First-principles data

With DFT-PBE, we obtain for Li2BC3 in P6/mmm an energy of formation of -0.17 eV per atom. Calculations on Y2Mn2GaGe3 in I-4m2, no. 119 with DFT-r2SCAN yield a net moment of 0.00 μB per atom. Calculations on double perovskite La2MnTiO6 with DFT-r2SCAN yield a net moment of 0.00 μB per atom. With r²SCAN+rVV10, we obtain for SrVHO2 in P4/mmm, no. 123 a volume of 11.2 Å³ per atom. With HSEsol, we obtain for olivine-type magnesium thioaluminate a calculated least direct gap of 3.99 eV, a density of 2.61 g/cm³ and an energy above competing phases of -23 meV/atom. Experiment gives MgAl2S4 (Pnma) a band gap of 4.33 eV (single crystal, 13 K, optical absorption). With DFT-r2SCAN, we obtain for Na2H(BH4) in Pc, no. 7 a Young's modulus of 15 GPa. With DFT-r2SCAN, we obtain for LaAg2BS4 in I-42m, no. 121 an energy of formation of -0.99 eV per atom. Calculations on SnNbO3 in P-1, no. 2 with r²SCAN+rVV10 yield a density of 5.38 g/cm³, an energy above competing phases of 148 meV/atom and a cohesive energy of 5.98 eV/atom. Calculations on Ba3Ge7S17 in P1, no. 1 (compare: mixture) with DFT (LDA) yield a volume in LDA of 22.44 Å³ per atom and a formation energy in LDA of -0.781 eV per atom. Calculations on TaCoSi in P-62m, no. 189 (spin polarization neglected) with DFT-r2SCAN yield a volume of 13.1 Å³ per atom. Calculations on ramsdellite manganese dioxide with DFT-r2SCAN yield a largest atomic moment of 2.46 μB, a magnetisation of 0.00 T and a lead of parallel spins over the best other order of -50 meV per magnetic atom. Experiment gives MnO2 (rutile, P42/mnm) an ordered moment of 2.34 μB (for Mn, neutron scattering). With DFT-PBE, we obtain for Rb2NaAgTe2 in Pccm, no. 49 a volume of 35.9 Å³ per atom.